Calculated properties

Compound  Symmetry  System  Method  Remark  Result  measured
TaSiC2  P3m1, No. 156  -  MACE-MPA-0 (machine-learned potential)  -  elastic modulus C44 41.49 GPa  -
ordered GaP0.5As0.5  P-4m2, No. 115  constrained to the In2PAs lattice  DFT (LDA)  doubtful  elastic modulus C44 36.67 GPa; Hill-averaged Poisson ratio 0.010; isotropic aggregate VP 4.142 km/s; transverse elastic wave velocity in the polycrystal 2.914 km/s; ΘD (elastic) 316.0 K  -
Cd5HgS2Se4  P3m1, No. 156  -  PET-OMat-S (machine-learned potential)  -  elastic modulus C44 13.90 GPa; Hill-averaged Poisson ratio 0.350; isotropic aggregate VP 3.492 km/s; transverse elastic wave velocity in the polycrystal 1.677 km/s; ΘD (elastic) 183.1 K  -
Co2NiSn6  P-3m1, No. 164  -  PET-OMat-S (machine-learned potential)  -  elastic modulus C44 39.63 GPa  -
TaHfC2  P-6m2, No. 187  -  PET-OMAD-S (machine-learned potential)  -  elastic modulus C44 161.5 GPa; Hill-averaged Poisson ratio 0.254; isotropic aggregate VP 5.840 km/s; transverse elastic wave velocity in the polycrystal 3.356 km/s; ΘD (elastic) 491.6 K  -
ordered Ge0.8Si0.2  R-3m, No. 166  -  GFN1-xTB (tight binding)  -  elastic modulus C44 32.84 GPa; Hill-averaged Poisson ratio 0.284; Vickers hardness (empirical model) 5.476 GPa; isotropic aggregate VP 5.204 km/s; transverse elastic wave velocity in the polycrystal 2.860 km/s; ΘD (elastic) 329.7 K  -
LaSe  Fm-3m, No. 225  constrained to the LaS lattice  DFT (LDA)  -  elastic modulus C44 10.51 GPa; Hill-averaged Poisson ratio 0.356  -
BiF5  I4/m  -  DFT (LDA)  doubtful: it relaxed to a cell whose proportions differ from the given one's by over 8%  elastic modulus C44 9.88 GPa; Hill-averaged Poisson ratio 0.270  -
alpha-cristobalite SiO2  -  -  non-SCC DFTB (tight binding)  -  elastic modulus C44 70.90 GPa  C44 = 67.2 GPa (Brillouin scattering)
Cd3Zn4S4Se3  R3m, No. 160  -  SevenNet-l3i5+D3(BJ) (machine-learned potential)  -  elastic modulus C44 11.08 GPa  -
InAlSe3  P63/mmc, No. 194  -  PBE+D3(BJ)  -  elastic modulus C44 32.37 GPa; Hill-averaged Poisson ratio 0.349; isotropic aggregate VP 4.249 km/s; transverse elastic wave velocity in the polycrystal 2.047 km/s; ΘD (elastic) 236.4 K  -
antifluorite Rh2P  -  -  DFT (PBEsol)  -  elastic modulus C44 55.63 GPa; Hill-averaged Poisson ratio 0.333; isotropic aggregate VP 6.342 km/s; transverse elastic wave velocity in the polycrystal 3.176 km/s; ΘD (elastic) 443.0 K  -
SiGe  P3m1  -  Tersoff (force field)  -  elastic modulus C44 50.52 GPa; Hill-averaged Poisson ratio 0.234; Vickers hardness (empirical model) 8.430 GPa; isotropic aggregate VP 6.393 km/s; transverse elastic wave velocity in the polycrystal 3.769 km/s; ΘD (elastic) 448.7 K  -
ordered GaTe0.25Se0.5S0.25  P3m1, No. 156  -  MACE-MPA-0+D3(BJ) (machine-learned potential)  -  elastic modulus C44 9.90 GPa; Hill-averaged Poisson ratio 0.270  -
CuSe  F-43m, No. 216  -  DFT (LDA)  -  elastic modulus C44 18.30 GPa; Hill-averaged Poisson ratio 0.436; isotropic aggregate VP 4.101 km/s; transverse elastic wave velocity in the polycrystal 1.377 km/s; ΘD (elastic) 173.4 K  -
rock-salt NaBr  -  -  DFT (r2SCAN)  -  elastic modulus C44 10.85 GPa; Hill-averaged Poisson ratio 0.247; isotropic aggregate VP 3.552 km/s; transverse elastic wave velocity in the polycrystal 2.057 km/s; ΘD (elastic) 228.4 K  C44 = 9.9 GPa (NaCl structure, single crystal, 298 K, adiabatic, ultrasonic), Poisson's ratio = 0.26 (cubic, 293 K, polycrystal average from single-crystal data), longitudinal speed of sound = 3.28 km/s (at 298 K), transverse speed of sound = 1.912 km/s (rock salt, 300 K, Hill average of single-crystal elastic constants, ultrasonic pulse), Debye temperature = 224 K (NaCl structure, from elastic constants, near 0 K)
NaMgSb  P4/nmm, No. 129  -  PET-MAD-S 1.6 (machine-learned potential)  -  elastic modulus C44 24.44 GPa; Hill-averaged Poisson ratio 0.188; isotropic aggregate VP 4.158 km/s; transverse elastic wave velocity in the polycrystal 2.578 km/s; ΘD (elastic) 281.3 K  -
ordered Zn2Ge0.5Si0.5O4  I-4, No. 82  -  SevenNet-l3i5+D3(BJ) (machine-learned potential)  -  elastic modulus C44 60.43 GPa; Hill-averaged Poisson ratio 0.357; isotropic aggregate VP 6.041 km/s; transverse elastic wave velocity in the polycrystal 2.852 km/s; ΘD (elastic) 417.9 K  -
SrPbTi2O6  P4/mmm  on the lattice of SrCaTi2O6  SevenNet-0 (machine-learned potential)  -  elastic modulus C44 93.80 GPa; Hill-averaged Poisson ratio 0.283; isotropic aggregate VP 6.945 km/s; transverse elastic wave velocity in the polycrystal 3.817 km/s; ΘD (elastic) 553.1 K  -
Y2ScBN4  I4/mmm, No. 139  -  SevenNet-l3i5 (machine-learned potential)  -  elastic modulus C44 83.87 GPa  -
YMgBiSb  P4/nmm, No. 129  -  PET-OMat-S (machine-learned potential)  -  elastic modulus C44 21.88 GPa  -
HfTaV4  R-3m, No. 166  -  PET-MAD-S 1.6 (machine-learned potential)  -  elastic modulus C44 54.78 GPa  -
fluorite-type AuIn2  -  -  DFT (PBE)  -  elastic modulus C44 20.04 GPa; Hill-averaged Poisson ratio 0.350; isotropic aggregate VP 2.883 km/s; transverse elastic wave velocity in the polycrystal 1.386 km/s; ΘD (elastic) 159.2 K  Debye temperature = 187 K (CaF2 type, calorimetric, extrapolated to 0 K)
Ni2PI  P-6m2, No. 187  -  PET-OMat-S (machine-learned potential)  -  elastic modulus C44 5.30 GPa  -